Pb$_{3}$WO$_{6}$ (Fm$\bar{3}$m), external pressure of 3 GPa by r2SCAN meta-GGA => mean atomic volume 16 Å3/atom
MgZrIrCo (P4/nmm) by DFT (PBEsol) => mean atomic volume 15 Å3/atom
Pb$_{3}$Zn$_{2}$S$_{2}$Te$_{3}$ (Imm2) by PET-OMat-S (machine-learned potential) => mean atomic volume 35 Å3/atom
SrLaPt$_{2}$P$_{2}$ (P$\bar{3}$m1), -1% (0001) biaxial strain by PET-OMat-S (machine-learned potential) => mean atomic volume 22 Å3/atom
Pb$_{2}$FeWO$_{6}$ (Fm$\bar{3}$m) by r2SCAN meta-GGA => mean atomic volume 13 Å3/atom
TiCuAg (P6/mmm) by DFT (PBEsol) => mean atomic volume 15 Å3/atom
Ga8Si3GeO4 (C2), -3% biaxial strain in the (100) plane by r2SCAN meta-GGA => mean atomic volume 16 Å3/atom
manganese monoarsenide (P6$_{3}$/mmc) by PET-OMat-S (machine-learned potential) => mean atomic volume 16 Å3/atom; vs expt.: MnAs (Pnma): volume 16.73 Å³/atom (diffraction)
CdAg$_{3}$ (Pm$\bar{3}$m) by MACE-MPA-0 (machine-learned potential) => mean atomic volume 19 Å3/atom
Fe$_{2}$TlS$_{2}$ (I4/mmm) by PET-OMat-S (machine-learned potential) => mean atomic volume 18 Å3/atom
TaNb$_{2}$Si$_{2}$ (P4/mbm), +1.6% (110) biaxial strain by DFT (PBEsol) => mean atomic volume 16 Å3/atom
Ni$_{8}$PdAu$_{3}$ (P$\bar{6}$m2) by PET-OMat-S (machine-learned potential) => mean atomic volume 13 Å3/atom
Ta$_{2}$Al$_{3}$ (Cmcm), external pressure of 15 GPa by EAM (force field) (remark: doubtful: it relaxed to a cell whose proportions differ from the given one's by over 8%) => mean atomic volume 16 Å3/atom
Cr3Nb4N7 (R-3m), at 6 GPa by r2SCAN meta-GGA => mean atomic volume 10 Å3/atom
Ag$_{3}$Cu$_{3}$P$_{2}$S$_{8}$ (P1) by PET-OMat-S (machine-learned potential) => mean atomic volume 20 Å3/atom
CaAu$_{5}$Pb$_{2}$ (Immm) by MACE-MPA-0 (machine-learned potential) => mean atomic volume 24 Å3/atom
Ga$_{2}$AlB$_{2}$N$_{5}$ (R3m), external pressure of 9 GPa by PET-OMat-S (machine-learned potential) => mean atomic volume 9 Å3/atom
SrAg$_{2}$SeTe (P3m1), -3% (10$\bar{1}$0) biaxial strain by HSE06 hybrid DFT => mean atomic volume 26 Å3/atom
ordered LiGaSe$_{1.5}$Te$_{0.5}$ (C2) by r2SCAN meta-GGA => mean atomic volume 25 Å3/atom
Zn2SnAs3 (Cm) by DFT (PBEsol) (remark: doubtful: it relaxed to a cell whose proportions differ from the given one's by over 8%) => mean atomic volume 24 Å3/atom
CoNiCu$_{6}$ (Cmmm) by PET-OMat-S (machine-learned potential) => mean atomic volume 12 Å3/atom
anatase (titanium(IV) oxide) by r2SCAN meta-GGA => mean atomic volume 11 Å3/atom; vs expt.: volume 11.17 Å³/atom (diffraction)
Zr2PtPd (P21/m) by DFT (PBEsol) => mean atomic volume 19 Å3/atom
Nb$_{5}$In$_{2}$Sn (I4/mmm) by r2SCAN meta-GGA => mean atomic volume 19 Å3/atom
Ir$_{3}$NiGa$_{2}$ (P$\bar{3}$m1) by DFT (PBEsol) => mean atomic volume 13 Å3/atom
Sr$_{5}$Ag (P4/mmm), +1% (100) biaxial strain by HSE06 hybrid DFT => mean atomic volume 48 Å3/atom
Ir$_{2}$PtNiSi$_{4}$ (Amm2) by DFT (PBEsol) => mean atomic volume 13 Å3/atom
Pb2SnS3 (Amm2), -0.5% uniaxial strain along [001] by r2SCAN+rVV10 => mean atomic volume 25 Å3/atom
ordered Ba$_{0.25}$Sr$_{0.75}$O (Pm$\bar{3}$m) by HSE06 hybrid DFT => mean atomic volume 18 Å3/atom
TlYbO$_{2}$ (R$\bar{3}$m) by r2SCAN meta-GGA => mean atomic volume 16 Å3/atom
CaFeAuSi$_{2}$ (I$\bar{4}$m2) by PET-OMat-S (machine-learned potential) (remark: not the ground state) => mean atomic volume 17 Å3/atom
Ni$_{3}$CuAl$_{4}$ (Pmmm) by r2SCAN meta-GGA => mean atomic volume 12 Å3/atom